Simulation summary

Q: What does PBEsol give for Cr3Te2Se in P-6m2?
A: The theoretical bandgap is 0.00 eV.

Task: estimate the HSE06@PBE result for a (100)-oriented AlGaInN$_3$ surface in P2$_1$, monoclinic (14.7 Å film).
Answer: theoretical bandgap 2.62 eV

Q: What does WC give for CaCu$_5$ in P6/mmm, hexagonal?
A: The theoretical bandgap is 0.00 eV.

Task: estimate the PBE0@PBE result for the (10-11) facet of lonsdaleite (C) (6.8 Å film, hydrogen-capped).
Answer: theoretical bandgap 4.06 eV
In experiments on bulk C (diamond, Fd-3m), the band gap is 5.4 eV (300 K).

Q: What does HSE06 give for a sheet of Pt3Te2SSe3?
A: The theoretical bandgap is 1.76 eV.

Task: estimate the HSE06 result for wurtzite HgS.
Answer: theoretical bandgap 0.50 eV
As measured, HgS (P3121) has a band gap of 2.0 eV (red form).

Task: estimate the PBEsol result for ordered AlAs$_{0.5}$P$_{0.5}$ in P-4m2, tetragonal.
Answer: theoretical bandgap 1.11 eV

Task: estimate the HSE06@PBE result for HfZr2SnO8 in P-42m.
Answer: theoretical bandgap 5.61 eV

Q: What does PBE0@PBE give for a (10-10) slab of InN (about 12 Å thick, with Ga for the outermost In)?
A: The theoretical bandgap is 1.47 eV.

Q: What does revPBE+D3 give for the (11-20) facet of greenockite (CdS) (8.3 Å film)?
A: The theoretical bandgap is 2.01 eV.
When bulk CdS (P63mc) is measured, the band gap is 2.4 eV (bulk).

Q: What does optB88-vdW give for rhombohedral Bi2Se3 in R-3m?
A: The theoretical bandgap is 0.15 eV.
When it is measured, the band gap is 0.27 eV (tetradymite, 298 K).

Q: What does HSE06 give for B-type O$_3$Y$_2$?
A: The theoretical bandgap is 5.65 eV.
Experimentally, O3Y2 (Ia-3) has a band gap of 5.6 eV (approximate).

Q: What does PBE+D3(BJ) give for HfS$_4$Se$_2$Sn$_2$ in Cm, monoclinic?
A: The theoretical bandgap is 0.44 eV.

Task: estimate the PBEsol result for Ba$_3$GeO$_5$ in I4/mcm, tetragonal.
Answer: theoretical bandgap 2.90 eV

Q: What does BLYP give for a (110)-oriented FeMnV$_2$ surface in P4/mmm, tetragonal (8.0 Å film)?
A: The theoretical bandgap is 0.00 eV.

Task: estimate the HSE06@PBE result for the (100) surface of stishovite (SiO2) in P42/mnm (12.6 Å film).
Answer: theoretical bandgap 6.74 eV
Experimentally, bulk SiO2 (P42/mnm) has an optical gap of 8.75 eV (single crystal, 290 K, optical absorption threshold).

Task: estimate the LDA result for a sheet of SnSTe in P3m1 (2 layers).
Answer: theoretical bandgap 0.00 eV

Task: estimate the HSE06 result for a (0001)-oriented hexagonal Si$_2$W surface (8.8 Å film).
Answer: theoretical bandgap 0.00 eV
When Si2W (hexagonal, P6222) is measured, the band gap is 0.4 eV (film, from temperature dependence of resistivity, resistivity versus temperature).

Task: estimate the r2SCANh result for a (11-20)-oriented ordered TiPtGe$_{0.5}$Si$_{0.5}$ surface in R3m, rhombohedral (8.3 Å film) (remark: doubtful: the step to a band edge, which was taken from another method's bands, may not hold here).
Answer: theoretical bandgap 0.50 eV

Q: What does HSE03 give for ordered CuGa$_{0.5}$Al$_{0.5}$O$_2$ in P-3m1, trigonal?
A: The theoretical bandgap is 2.60 eV.
Experimentally, CuGa0.5Al0.5O2 (alloy, R-3m) has a band gap of 2.84 eV (optical absorption).

Task: estimate the optB88-vdW result for Cd$_3$PbSe$_4$ in Pm-3m, cubic.
Answer: theoretical bandgap 0.00 eV

Q: What does LDA give for ZrPtSi in Pnma?
A: The theoretical bandgap is 0.00 eV.

Q: What does HSE06 give for ordered Hf$_{0.5}$Zr$_{0.5}$Br$_4$ in P2, monoclinic?
A: The theoretical bandgap is 3.82 eV.

Task: estimate the HSE06@PBE result for a (11-20)-oriented BaCa$_2$S$_3$ surface in P-3m1, trigonal (4.1 Å film).
Answer: theoretical bandgap 3.73 eV